Calculations on CaCd4Sb4Sr [P-3m1] ((0001) biaxial strain, ε = -0.5%) with MACE-MPA-0 (machine-learned potential) yield a volume of 30.4 Å³/atom.

Calculations on silicon carbide [P-6m2] with rev-vdW-DF2 yield a volume of 9.1 Å³/atom. Experiment gives SiC (24-layer polytype, R3m) a volume of 10.37 Å³/atom (diffraction).

With GFN1-xTB (tight binding), we obtain for WMo3S4Se4 [Pm] (-2% biaxial strain in the (001) plane) (remark: doubtful: it relaxed to a cell whose proportions differ from the given one's by over 8%) a volume of 17.9 Å³/atom.

With rigid-ion Morse (force field), we obtain for K2NiF4-type O4Sr2Zr (at 12 GPa) a volume of 14.6 Å³/atom.

Calculations on AlGaO3 [R3c] (-3% [0001] uniaxial strain) with SevenNet-l3i5 (machine-learned potential) yield a volume of 9.2 Å³/atom.

Calculations on AlHO2 [Cmc2_1] with MACE-MPA-0+D3(BJ) (machine-learned potential) yield a volume of 8.0 Å³/atom. Measurements on it find a volume of 8.16 Å³/atom (diffraction).

With PET-OMat-S (machine-learned potential), we obtain for BaCaNb2O6 [P4/mmm] ((110) biaxial strain, ε = -1.5%) a volume of 13.6 Å³/atom.

With GGA-PBE, we obtain for AuKS5 [Ibam] a volume of 27.8 Å³/atom. In the lab, it shows a volume of 24.59 Å³/atom (diffraction).

With GGA-PBE, we obtain for CaCdAsBr [Pmm2] (at 1 GPa) a volume of 34.5 Å³/atom.

With PET-MAD-S 1.6 (machine-learned potential), we obtain for rock-salt tin monophosphide (+4.5% [001] uniaxial strain) a volume of 22.0 Å³/atom.

Calculations on InGa3Se3S [P3m1] (at 1.5 GPa) with r²SCAN+D3(BJ) yield a volume of 23.8 Å³/atom.

Calculations on CuGaInO4 [R3m] (+0.75% [11-20] uniaxial strain) with PET-OMat-S (machine-learned potential) yield a volume of 12.0 Å³/atom.

Calculations on TaNbP2 [Imm2] with r²SCAN yield a volume of 15.9 Å³/atom.

With GGA-PBE, we obtain for TiNbGe2 [Cmmm] a volume of 16.8 Å³/atom.

With SevenNet-l3i5 (machine-learned potential), we obtain for KLaO6Sn2 [I-42m] a volume of 13.7 Å³/atom.

Calculations on C2NbTa [R-3m] with GGA-PBE yield a volume of 11.1 Å³/atom.

Calculations on GeHgLi2O4 [C222_1] (+3% [010] uniaxial strain) with GGA-PBE yield a volume of 13.4 Å³/atom.

Calculations on CoO2Pt [R-3m] with SevenNet-l3i5 (machine-learned potential) yield a volume of 10.6 Å³/atom.

Calculations on PbSnCSe [R3m] (at 2 GPa) with r²SCAN yield a volume of 26.1 Å³/atom.

With GGA-PBEsol, we obtain for rubidium tetrachloroplatinate [P4/mmm] (+1% [110] uniaxial strain) a volume of 32.2 Å³/atom.

Calculations on Au4BiIn [R3] (+3% [0001] uniaxial strain) with GGA-PBEsol yield a volume of 20.3 Å³/atom.

Calculations on diantimony tetroxide [Fm-3m] with GGA-PBEsol yield a volume of 12.0 Å³/atom. In the lab, SbO2 (Pna21) shows a volume of 12.90 Å³/atom (diffraction).

With GGA-PBEsol, we obtain for Au2NiSn3 [R-3c] a volume of 20.5 Å³/atom.

Calculations on ErNbMo4 [F-43m] with PET-OMat-S (machine-learned potential) yield a volume of 18.3 Å³/atom.

Calculations on tetrataenite (FeNi) ((001) biaxial strain, ε = +2%) with PET-OMat-S (machine-learned potential) yield a volume of 11.4 Å³/atom. Measurements on unstrained FeNi (P4/mmm) find a volume of 11.49 Å³/atom (diffraction).

With PET-MAD-S 1.6 (machine-learned potential), we obtain for CHfN2Ti2 [Imm2] (-0.5% [100] uniaxial strain) a volume of 10.5 Å³/atom.

With PET-OMat-S (machine-learned potential), we obtain for PdPtSi2 [Pmn2_1] ((001) biaxial strain, ε = -3%) a volume of 14.8 Å³/atom.

With SevenNet-0 (machine-learned potential), we obtain for Ag2Li2NbO12Ta3 [R3] a volume of 12.0 Å³/atom.

With GGA-PBEsol, we obtain for Nd2O4Pt [Fmmm] a volume of 14.2 Å³/atom.

With PET-OMat-S (machine-learned potential), we obtain for MgCdSn2P4 [I-4] a volume of 25.9 Å³/atom.

Calculations on F4H3K [R-3c] (+4.5% [1-100] uniaxial strain) with GGA-PBE yield a volume of 12.9 Å³/atom. When unstrained F4H3K (R-3c) is measured, the volume is 11.86 Å³/atom (diffraction).

Calculations on Hg3S2Se [I-4m2] with GGA-PBEsol yield a volume of 26.7 Å³/atom.